DFT results

AgCu3I4 (R3m, no. 160) by DFT (r2SCAN) => volume per atom 29 Å³ per atom
RbScTe2 (R-3m) by r2SCANh => volume per atom 34 Å³ per atom
MgZrS3 (C2/m, no. 12) by r2SCAN+rVV10 => volume per atom 21 Å³ per atom
Au4Ti11N8 (R-3m, no. 166) by DFT (r2SCAN) => volume per atom 12 Å³ per atom
Pt8Pb (I4/mmm, no. 139) by DFT (r2SCAN) => volume per atom 16 Å³ per atom
Si by DFT (r2SCAN) => volume per atom 20 Å³ per atom [experimental value: volume = 20.02 Å³/atom (300 K, diffraction)]
Mg6AuCd6Sn12P23 (P1, no. 1) by HSEsol => volume per atom 25 Å³ per atom
Ti2Sn2F15 (P1, no. 1) by r2SCAN+U+rVV10 => volume per atom 16 Å³ per atom
NiIrGe2 (Pmn21, no. 31) by DFT (r2SCAN) => volume per atom 15 Å³ per atom
ScVO4 (Cmcm, no. 63) by r2SCAN+rVV10 => volume per atom 13 Å³ per atom [experimental value: ScVO4 (I41/amd): volume = 11.79 Å³/atom (296 K, diffraction)]
BaAg2SnS4 (I222) by r2SCAN+rVV10 => volume per atom 25 Å³ per atom [experimental value: volume = 24.78 Å³/atom (diffraction)]
CsTi11Bi3 (P-3m1) by r2SCAN+rVV10 => volume per atom 22 Å³ per atom